Simulation summary

| Crystal | Space group | Method | Result | expt. |
|---|---|---|---|---|
| Ho3OsO7 | C2221 | Boltzmann equation in the hybrid HSE06 | wave-like tunneling fraction of κL at 300 K from the Boltzmann transport equation with HSE06 24.21 %; mean relative phonon linewidth at 300 K (HSE06) 4.1 % | - |
| HfZrTa2O9 | Pm | Boltzmann equation in the hybrid HSE06 | wave-like tunneling fraction of κL at 300 K from the Boltzmann transport equation with HSE06 4.58 %; maximum-to-minimum directional phonon thermal conductivity ratio at 300 K from HSE06 3.5; smallest principal value of the lattice thermal conductivity tensor at 300 K (HSE06) 4.13 W/m·K; mean relative phonon linewidth at 300 K (HSE06) 1.9 %; mean phonon thermal conductivity at 300 K from Boltzmann transport with the HSE06 hybrid functional 10.03 W/m·K | - |
| monoclinic BIT | - | Boltzmann equation in the hybrid HSE06 | wave-like tunneling fraction of κL at 300 K from the Boltzmann transport equation with HSE06 67.93 %; ratio of maximum to minimum directional lattice thermal conductivity at 300 K from the Boltzmann transport equation with HSE06 1.55; smallest eigenvalue of κ_lat (HSE06, phonon BTE, T = 300 K) 0.92 W/m·K; mean relative phonon linewidth at 300 K (HSE06) 7.6 %; mean phonon thermal conductivity at 300 K from Boltzmann transport with the HSE06 hybrid functional 1.26 W/m·K | - |
| MnCO3 | P2/c | Boltzmann equation in the hybrid HSE06 | wave-like tunneling fraction of κL at 300 K from the Boltzmann transport equation with HSE06 11.29 %; mean relative phonon linewidth at 300 K (HSE06) 3.4 % | - |
| Cu3Nb2O8 | P-1 | Boltzmann equation in the hybrid HSE06 | wave-like tunneling fraction of κL at 300 K from the Boltzmann transport equation with HSE06 7.23 %; avg. phonon linewidth/frequency (300 K, BTE, HSE06) 2.38 % | - |
| ZnAlON | Pmc21 | Boltzmann equation in the hybrid HSE06 | wave-like tunneling fraction of κL at 300 K from the Boltzmann transport equation with HSE06 0.62 %; ratio of maximum to minimum directional lattice thermal conductivity at 300 K from the Boltzmann transport equation with HSE06 1.30; smallest eigenvalue of κ_lat (HSE06, phonon BTE, T = 300 K) 23.01 W/m·K; avg. phonon linewidth/frequency (300 K, BTE, HSE06) 1.04 %; mean phonon thermal conductivity at 300 K from Boltzmann transport with the HSE06 hybrid functional 26.60 W/m·K; κl,avg (HSE06, T = 300 K, grain size 20 nm) 6.4 W/m·K | - |
| NdLuSc2O6 | Pmn21 | Boltzmann equation in the hybrid HSE06 | wave-like tunneling fraction of κL at 300 K from the Boltzmann transport equation with HSE06 14.00 %; ratio of maximum to minimum directional lattice thermal conductivity at 300 K from the Boltzmann transport equation with HSE06 1.26; smallest eigenvalue of κ_lat (HSE06, phonon BTE, T = 300 K) 3.11 W/m·K; avg. phonon linewidth/frequency (300 K, BTE, HSE06) 3.20 %; orientation-averaged phonon thermal conductivity at 300 K calculated with the HSE06 hybrid functional 3.5 W/m·K | - |
| BeGa2O4 | R-3 | Boltzmann equation in the hybrid HSE06 | wave-like tunneling fraction of κL at 300 K from the Boltzmann transport equation with HSE06 3.00 %; ratio of maximum to minimum directional lattice thermal conductivity at 300 K from the Boltzmann transport equation with HSE06 1.65; smallest principal value of the lattice thermal conductivity tensor at 300 K (HSE06) 13.1 W/m·K; avg. phonon linewidth/frequency (300 K, BTE, HSE06) 0.70 %; mean phonon thermal conductivity at 300 K from Boltzmann transport with the HSE06 hybrid functional 15.98 W/m·K | - |
| CaTi2O5 | Pmmn | Boltzmann equation in the hybrid HSE06 | wave-like tunneling fraction of κL at 300 K from the Boltzmann transport equation with HSE06 8.69 %; ratio of maximum to minimum directional lattice thermal conductivity at 300 K from the Boltzmann transport equation with HSE06 2.09; smallest eigenvalue of κ_lat (HSE06, phonon BTE, T = 300 K) 3.46 W/m·K; mean relative phonon linewidth at 300 K (HSE06) 2.1 %; orientation-averaged phonon thermal conductivity at 300 K calculated with the HSE06 hybrid functional 5.02 W/m·K | - |
| beta-lutetium disilicate | - | Boltzmann equation in the hybrid HSE06 | wave-like tunneling fraction of κL at 300 K from the Boltzmann transport equation with HSE06 2.12 %; ratio of maximum to minimum directional lattice thermal conductivity at 300 K from the Boltzmann transport equation with HSE06 1.51; smallest eigenvalue of κ_lat (HSE06, phonon BTE, T = 300 K) 7.83 W/m·K; mean relative phonon linewidth at 300 K (HSE06) 1.6 %; mean phonon thermal conductivity at 300 K from Boltzmann transport with the HSE06 hybrid functional 9.88 W/m·K | thermal conductivity 4.4 W/(m K) (295 K) |
| ordered Hf0.25Zr0.75O2 | P1 | Boltzmann equation in the hybrid HSE06 | wave-like tunneling fraction of κL at 300 K from the Boltzmann transport equation with HSE06 6.00 %; ratio of maximum to minimum directional lattice thermal conductivity at 300 K from the Boltzmann transport equation with HSE06 1.17; smallest eigenvalue of κ_lat (HSE06, phonon BTE, T = 300 K) 7.54 W/m·K; avg. phonon linewidth/frequency (300 K, BTE, HSE06) 1.90 %; orientation-averaged phonon thermal conductivity at 300 K calculated with the HSE06 hybrid functional 8.1 W/m·K | - |
| praseodymium vanadate | I41/a | Boltzmann equation in the hybrid HSE06 | wave-like tunneling fraction of κL at 300 K from the Boltzmann transport equation with HSE06 5.65 %; ratio of maximum to minimum directional lattice thermal conductivity at 300 K from the Boltzmann transport equation with HSE06 1.35; smallest eigenvalue of κ_lat (HSE06, phonon BTE, T = 300 K) 4.62 W/m·K; mean relative phonon linewidth at 300 K (HSE06) 1.8 %; orientation-averaged phonon thermal conductivity at 300 K calculated with the HSE06 hybrid functional 5.7 W/m·K | - |